{"compound": "TiTaAgAl3", "space_group": "Amm2", "method": "PET-MAD-S 1.6 (machine-learned potential)", "remark": "without LO-TO splitting", "maximum zone-center phonon frequency (no LO-TO splitting) [cm-1]": 335}
{"compound": "WTiSe2Te2", "space_group": "P3m1", "system": "neutral Ti vacancy, 24-atom cell", "method": "rev-vdW-DF2", "mean outward NN displacement Δr around the defect [Å]": 0.049, "maximum host-atom displacement [Å]": 0.143}
{"compound": "ordered InAs0.5Sb0.5(100) surface", "space_group": "Pmn2_1, #31", "system": "6.8 Å thick layer", "method": "PBE", "ionization energy [eV]": 4.76}
{"compound": "B2 RuTi", "experiment": "volume 14.42 Å³/atom (diffraction)", "method": "r2SCAN", "volume [A^3/atom]": 14.5}